Calculated properties

rock-salt TaC in Fm-3m, #225 was studied in DFT (PBE), where its volume equals 11.1 Å³/atom. As measured, it has a volume of 11.04 Å³/atom (diffraction).
Within PET-MAD-S 1.6+D3(BJ) (machine-learned potential), Se3 Te1 W2 in P-6m2, #187 (P3m1 order with 9% unlike pairs) is found to have an energy of formation of -0.47 eV/atom.
Al2 As3 Ga1 in P3m1, #156 (+2% biaxial strain in the (11-20) plane) was studied in DFT (r2SCAN), where its energy relative to the unstrained cell equals 8.979 meV/atom and its mean in-plane stress, positive in tension equals 3.111 GPa.
Within DFT (PBEsol), C1 Hf2 Mo2 N1 in Cmmm, #65 (+2% biaxial strain in the (010) plane) is found to have a density of states within about 0.2 eV of the Fermi level of 0.643 states/eV per atom, an energy relative to the unstrained cell of 15.72 meV/atom and a mean in-plane stress, positive in tension of 8.917 GPa.
O3 Sb2 in P-421c, #114 was studied in DFT (PBEsol) (remark: doubtful), where its volume equals 15.2 Å³/atom. In the lab, O3 Sb2 (Fd-3m) shows a volume of 17.17 Å³/atom (diffraction).
Mo1 N2 Nb1 in P3m1, #156 was studied in DFT (PBE), where its lattice constant a equals 3.131 Å, its lattice constant c equals 5.973 Å, its density equals 7.099 g/cm³, its mean distance to the nearest neighbour equals 1.968 Å, its shortest distance from N to its first shell of neighbours equals 1.952 Å and its longest distance from N to its first shell of neighbours equals 2.086 Å.
Within DFT (LDA), Cr1 Ge3 La1 in P63/mmc, #194 (-3% biaxial strain in the (0001) plane) is found to have a net moment of 0.24 μB/atom. Measurements on unstrained Cr1 Ge3 La1 (hexagonal, P63/mmc) find a saturation moment per atom of 0.25 μB.
rock-salt HfC in Fm-3m was studied in DFT (r2SCAN) (remark: without LO-TO splitting), where its top optical phonon equals 420 cm-1.